Computed values

| formula | symmetry | system | method | remark | result | lab value |
|---|---|---|---|---|---|---|
| SrCu2B2O6 | I4/mcm | - | PBEsol0 | not the ground state | max. atomic spin moment m_s 0.696 Bohr magnetons | - |
| delafossite CuInO2 | - | (11-20) biaxial strain, ε = +1.6% | GGA-PBEsol | - | softest optical mode frequency at q = 0 (negative if unstable) 123.9 1/cm | - |
| trigonal HfZr2CN2 | P3m1, no. 156 | (11-20) biaxial strain, ε = -1% | GGA-PBE | - | unit-cell parameter a 3.248 Å; lattice parameter c 7.904 Å; ρ 9.144 g/cm3; average nearest-neighbor distance 2.272 Å; distance from hafnium to the closest atom in its first coordination shell 2.263 Å; maximum distance from Hf to its first-shell neighbors 2.319 Å | - |
| orthorhombic Hf2TiCN2 | Imm2, no. 44 | - | r²SCAN | - | formation enthalpy -1.74 eV atom⁻¹ | - |
| PtSSe | - | nanosheet | GGA-PBEsol | doubtful | IP 6.31 eV | - |
| cubic Na2YAuCl6 | Fm-3m, no. 225 | at 6 GPa | GLLB-SC | - | effective mass of electrons 0.47 m0 | - |
| AlAs | - | - | LDA | - | theoretical VBM–CBM gap 1.32 eV | band gap = 2.16 eV (cubic, indirect) |
| rock-salt SnSe | Fm-3m | - | r²SCAN+rVV10 | - | average volume per atom 26.8 A^3/atom | volume = 27.27 Å³/atom (diffraction) |
| hexagonal Au2Bi | P63/mmc, no. 194 | at 1 GPa | PBE+D3 | - | average DOS within approximately ±0.2 eV of the Fermi level 0.368 states/eV per atom | - |
| cubic ZrO2 | Fm-3m | - | vdW-DF-C09 | - | formation enthalpy -3.73 eV atom⁻¹ | ZrO2 (baddeleyite, P21/c): formation enthalpy = -262.7 kcal/mol |
| monoclinic Ge2BiSbTe5 | Cm, no. 8 | - | GGA-PBEsol | doubtful: the gap is so narrow that the bands may be crossed or inverted | theoretical lowest direct band-gap energy E_dir 0.243 eV | - |
| cubic RbLiTi4O8 | F-43m, no. 216 | - | MACE-MPA-0 (machine-learned potential) | - | softest optical mode frequency at q = 0 (negative if unstable) 112.2 1/cm | - |
| TaRu3 | Pm-3m | - | GGA-PBE | - | average DOS within approximately ±0.2 eV of the Fermi level 1.148 states/eV per atom; mean Fermi velocity ⟨v_F⟩ 4.701 10⁵ m/s; shear modulus (VRH average) 130.4 GPa; Hill Young's modulus E_H 338.2 GPa; single-crystal elastic constant C11 392.3 GPa; single-crystal elastic constant C12 220.5 GPa | - |
| orthorhombic InAlAsP | Pmm2, no. 25 | (001) biaxial strain, ε = -1% | PET-MAD-S 1.6 (machine-learned potential) | - | average volume per atom 24.0 A^3/atom | - |
| trigonal CdMnTe2 | P3m1, no. 156 | - | r²SCAN | not the ground state | max. atomic spin moment m_s 4.313 Bohr magnetons | - |
| orthorhombic TiV | Cmmm, no. 65 | - | GGA-PBE | - | density of states at the Fermi level 2.162 states/eV per atom; mean Fermi velocity ⟨v_F⟩ 2.856 10⁵ m/s | - |